Simulation summary

Al$_{4}$N$_{2}$AsSb [No. 111] by DFT (PBEsol) → average volume per atom 17 A^3/atom
cubic perovskite calcium zirconate, at p = 1.5 GPa by rigid-ion Morse (force field) → average volume per atom 14 A^3/atom [measured: CaZrO3 (Pm-3m) at ambient pressure: volume 12.99 Å³/atom (diffraction)]